ordered In0.4Ga0.4Al0.2As (#119) was studied in PET-OMAD-S (machine-learned potential), where its C44 equals 38.88 GPa, its Poisson's ratio (Voigt–Reuss–Hill average) equals 0.286, its estimated Vickers hardness (empirical correlation) equals 4.492 GPa, its vL (polycrystal) equals 4.393 km s⁻¹, its speed of sound (shear waves, polycrystal) equals 2.404 km s⁻¹ and its elastic-constant Debye temperature TD equals 273.4 K.
Within r²SCAN, InGa2Al3P6 (#156) is found to have a computed minimum direct band gap of 1.554 eV.
Within GGA-PBEsol, V2AlC (#166) is found to have an elastic-constant Debye temperature TD of 571.9 K. As measured, V2AlC (P63/mmc) has a Debye temperature of 696 K (polycrystal, from elastic constants, ultrasonic speeds of sound).
Within GGA-PBEsol, Hf4N2AsTe (#187) (in the Hf4C2AsTe lattice) is found to have an electronic density of states near the Fermi level (within about 0.2 eV) of 0.391 states/eV per atom.
HfNiCuIn (#216) (biaxially strained by -3% in the (001) plane, cell otherwise fixed) was studied in HSE06, where its electronic density of states near the Fermi level (within about 0.2 eV) equals 0.275 states/eV per atom, its average band velocity magnitude at EF equals 5.716 10⁵ m/s, its strain energy equals 29.58 meV/atom and its average in-plane stress (tensile positive) equals -10.85 GPa.
Within BEEF-vdW, RbAuF6 (#148) is found to have a C13 of 7.28 GPa, a C33 of 37.59 GPa, a C44 of 4.19 GPa, a Poisson's ratio (Voigt–Reuss–Hill average) of 0.307, a vL (polycrystal) of 2.447 km s⁻¹ and a speed of sound (shear waves, polycrystal) of 1.291 km s⁻¹.
Within PET-OMat-S (machine-learned potential), beta-HfMo2O8 (C2/c) (+3% uniaxial strain along [100], other dimensions held) (remark: without LO-TO splitting) is found to have a highest phonon wavenumber at q = 0 (without LO–TO splitting) of 943 cm^-1.
Within SCAN+rVV10, Ga3SiCN3 (Pm) is found to have a computed energy gap of 2.97 eV.
IrPdO4 (#65) (+2.25% (001) biaxial strain) was studied in MS2, where its electronic density of states near the Fermi level (within about 0.2 eV) equals 0.359 states/eV per atom, its spin polarization near EF equals -8.08 % and its maximum site-projected spin moment equals 0.598 μ_B.
Within HSE06, NiZnSi (#131) is found to have a V/N of 13.9 Å^3/atom.
Within r²SCAN-L, L12 ZrRh3 (Pm-3m) is found to have an electronic density of states near the Fermi level (within about 0.2 eV) of 0.891 states/eV per atom and an average band velocity magnitude at EF of 4.331 10⁵ m/s.
Within r²SCAN, CsCaCO3F (#187) is found to have an electron effective mass m* of 0.52 mₑ.